First-principles data

ZrGeO4 (Cmmm), wavelength: 193, thickness: 1200, diameter: 40, bias: 3, gap: HSE06, bands: semilocal
functional: HSE06, with r²SCAN's spin-orbit correction
calculated absorber energy bandgap (E_g) in the photodiode: 3.07 eV

Cs2CdSiO4 (C2221)
functional: r²SCAN+rVV10
calculated electronic band gap: 3.47 eV

ordered OsGe0.75Si0.25 (R3)
functional: r²SCAN
density: 14.48 g/cm^3
energy relative to the most stable decomposition products: 137 meV/atom
atomization energy per atom: 6.09 eV atom⁻¹

Cs2NiSe16 (P-4b2)
functional: r²SCAN+rVV10
shear modulus: 11 GPa
Young's modulus: 28 GPa

GaSi2Se (P-3m1)
functional: HSE
calculated electronic band gap: 1.54 eV

Li2SrPbV2O8 (P-4)
functional: r²SCAN, static, by perturbation theory
powder-averaged static SHG coefficient: 5.46 pm/V
largest zero-frequency second-harmonic coefficient d for co-polarized fields: 7.46 pm/V

SiO2 (10-10) (R32)
functional: r²SCAN
surface energy: 1.21 J m-2
expt.: SiO2 (quartz, P3121): surface energy 1.03 J/m² (single crystal, (10-10) face, fracture surface energy, may include dissipation, double cantilever beam cleavage)

MgB2C2 (001) (Cmce)
functional: r²SCAN
vacuum work function: 3.74 eV

Ca3YCoHf5Ti5SnO28 (P1)
functional: r²SCAN+rVV10
atomic volume: 11.5 Å3/atom

baddeleyite-type ScOF
functional: r²SCAN
shear modulus: 69 GPa
Young's modulus: 181 GPa

RaNiO3 (P63/mmc), temperature: 300, mass of: Ra, mass: 137.3
functional: Boltzmann equation in r²SCAN, with Ra's mass set to 137.3
directionally averaged κ_L at 300 K from the r2SCAN phonon BTE with one element's mass altered: 19.94 W/m·K
maximum directional κ_L at 300 K from the r2SCAN phonon Boltzmann transport equation with one element's mass modified: 51.51 W/m·K
minimum over directions of the lattice thermal conductivity κ_l at 300 K from r2SCAN Boltzmann transport with mass substitution on one element: 4.16 W/m·K
r2SCAN-BTE phonon thermal conductivity anisotropy factor (highest/lowest direction) at 300 K after changing the atomic mass of one element: 12.38
r2SCAN BTE isotope-pure κ_ph at T = 300 K, averaged over directions, with one element assigned a different mass: 21.20 W/m·K
mean fractional linewidth ⟨Γ/ω⟩ at T = 300 K from the phonon BTE (r2SCAN, one element assigned a different mass): 1.12 %

C49 TiSi2 (Cmcm), spin-orbit: if heavy
functional: r²SCAN
ω_ln: 32.2 meV
λ⟨ω²⟩ (r2SCAN, with any SOC correction): 268 meV²

Be7SiN6 (P-4m2)
functional: r²SCAN
calculated electronic band gap: 3.93 eV

Ga3GeO6 (Ia-3)
functional: r²SCAN
E_form: -1.75 eV atom⁻¹

Al17P6 (P-4m2)
functional: r²SCAN
density: 2.46 g/cm^3
energy relative to the most stable decomposition products: 79 meV/atom
atomization energy per atom: 3.85 eV atom⁻¹
Fermi-level density of states: 0.23 per eV per atom

CaAu2Si2 (I4/mmm)
functional: r²SCAN+rVV10
atomic volume: 18.7 Å3/atom
expt.: volume 18.70 Å³/atom (diffraction)